{"formula": "1T'-TaTe2", "sg": "C2/m", "case": "+3% biaxial strain in the (100) plane", "experimental value": "unstrained TaTe2 (C2/m): volume = 26.32 Å³/atom (diffraction)", "xc": "r2SCAN+D3(BJ)", "volume [Å³ per atom]": 27.3}
{"formula": "AsCl5", "sg": "C2/m", "case": "at 2 GPa", "xc": "r2SCAN+D3(BJ)", "volume [Å³ per atom]": 23.7}
{"formula": "Pt2PdFe3", "sg": "No. 156", "xc": "SevenNet-l3i5 (machine-learned potential)", "volume [Å³ per atom]": 13.6}
{"formula": "wurtz-kesterite Cu2ZnSiS4", "case": "-1% uniaxial strain along [100]", "experimental value": "unstrained Cu2ZnSiS4 (Pmn21): volume = 18.26 Å³/atom (296 K, diffraction)", "xc": "PBEsol", "volume [Å³ per atom]": 17.5}
{"formula": "Hg2Cd3Se3Te2", "sg": "No. 8", "xc": "MACE-MPA-0 (machine-learned potential)", "volume [Å³ per atom]": 33.0}
{"formula": "Hf5In4Al", "sg": "No. 123", "xc": "HSE12s+SOC", "volume [Å³ per atom]": 21.0}
{"formula": "Co6HfTaTiSi6", "sg": "No. 42", "case": "at 10 GPa", "xc": "PBEsol", "volume [Å³ per atom]": 12.1}
{"formula": "3R-Ta2CS2", "case": "+3% biaxial strain in the (0001) plane", "xc": "r2SCAN+D3(BJ)", "volume [Å³ per atom]": 16.4}
{"formula": "La5P4Sb", "sg": "No. 71", "xc": "PBEsol", "volume [Å³ per atom]": 28.0}
{"formula": "Pd3Cu2In2", "sg": "No. 166", "case": "-0.5% biaxial strain in the (0001) plane", "xc": "HSE06", "volume [Å³ per atom]": 15.9}
{"formula": "Cr2Rh3", "sg": "I4/mmm", "xc": "PBEsol", "volume [Å³ per atom]": 12.7}
{"formula": "Pd2AuCuSn4", "sg": "No. 149", "xc": "r2SCAN", "volume [Å³ per atom]": 20.4}